{"compound": "GeLiMn", "space_group": "#216", "method": "DFT-PBE", "volumetric mass density [g/cc]": 4.26, "energy relative to the most stable decomposition products [meV atom⁻¹]": 268, "cohesive energy E_c [eV/atom]": 3.05, "electronic density of states at the Fermi level N(E_F) [per eV per atom]": 0.52}
{"compound": "LaCoC2H", "space_group": "#38", "method": "DFT-r2SCAN", "net spin moment [μ_B/atom]": 0.00}
{"compound": "Mn4P2S", "space_group": "R-3m", "method": "r²SCAN+rVV10", "average volume per atom [Å³ per atom]": 16.5}
{"compound": "MoNa2O6Se", "space_group": "#198", "method": "r²SCAN+U", "formation energy per atom [eV/atom]": -1.75}
{"compound": "AgBK2S3", "space_group": "#15", "method": "r²SCAN+rVV10", "net spin moment [μ_B/atom]": 0.00}
{"compound": "H5Hf2SiW2", "space_group": "#129", "system": "metal: Li, role: anode, start: crystal", "method": "DFT-r2SCAN", "Li storage capacity down to 0.05 V [mAh/g]": 177, "volume change on Li uptake down to 0.05 V [%]": 72}
{"compound": "CeCoIn5", "space_group": "#123", "method": "DFT-PBE", "average volume per atom [Å³ per atom]": 23.3, "lab value": "volume 22.80 Å³/atom (diffraction)"}
{"compound": "ordered Cs0.5Na0.5Cu3S2", "space_group": "#1", "method": "r²SCANh", "net spin moment [μ_B/atom]": 0.00}
{"compound": "D4 silver antimony telluride", "method": "r²SCAN+rVV10", "bulk elastic modulus [GPa]": 58, "lab value": "AgSbTe2 (Fm-3m): bulk modulus 45 GPa"}
{"compound": "Cr2F5 (chromium(II,III) fluoride)", "space_group": "#65", "method": "r²SCAN+U", "formation energy per atom [eV/atom]": -2.83}
{"compound": "CdF6Pd2", "space_group": "#31", "method": "DFT-r2SCAN", "formation energy per atom [eV/atom]": -1.70}
{"compound": "cristobalite-type boron arsenate", "method": "DFT-HSE06", "calculated band-gap energy [eV]": 6.96}
{"compound": "Sr2Fe2OS2F2", "space_group": "I4/mmm", "method": "DFT-HSE06", "calculated band-gap energy [eV]": 2.86}
{"compound": "Br6CsMnTi", "space_group": "#156", "method": "r²SCAN+U+rVV10", "calculated direct band gap [eV]": 1.59}
{"compound": "YOs2C2", "space_group": "P-3m1", "method": "DFT-r2SCAN", "modulus of rigidity [GPa]": 90.6, "elastic modulus (E) [GPa]": 241}
{"compound": "PtSi2Y", "space_group": "#71", "method": "DFT-PBE", "formation energy per atom [eV/atom]": -0.99}